CO2 (P2_1/c) by DFT (PBEsol) → theoretical energy band gap 6.28 eV
In3GaAs4 (Amm2), +4.5% biaxial strain in the (001) plane, other dimensions held by DFT (PBEsol) → theoretical energy band gap 0.00 eV [observed: unstrained In0.75Ga0.25As (alloy, F-43m): band gap 0.57 eV (12 K, band-to-band photoluminescence peak)]